the cobalt hafnium fluoride CoHfF6 (No. 148) was studied in r²SCAN+U, where its calculated electronic band gap equals 4.05 eV.

Within HSE06, AgInZr2S6 (P-31m) is found to have a calculated electronic band gap of 1.44 eV.

Within HSE06 with spin-orbit coupling, CsGeI3 (R3m) is found to have a calculated electronic band gap of 0.96 eV. Experiment gives it a band gap of 1.6 eV.

Within r2SCAN, In2CdSeS3 (No. 44) is found to have a calculated electronic band gap of 1.37 eV.

the copper zinc technetium oxide Cu2ZnTcO6 (No. 1) was studied in r²SCAN+rVV10, where its calculated electronic band gap equals 0.00 eV.

LaAuAl (Pnma) was studied in r2SCAN, where its calculated electronic band gap equals 0.00 eV.

Within GW (G0W0 from r²SCAN), Be3P4O13 (No. 1) is found to have a calculated electronic band gap of 9.89 eV.

zinc molybdenum oxide (ZnMoO4) (No. 186) was studied in HSE06, where its calculated electronic band gap equals 6.05 eV. As measured, ZnMoO4 (P2/c) has an optical gap of 3.17 eV (at an unstated temperature, by optical absorption, on a powder of microcrystals).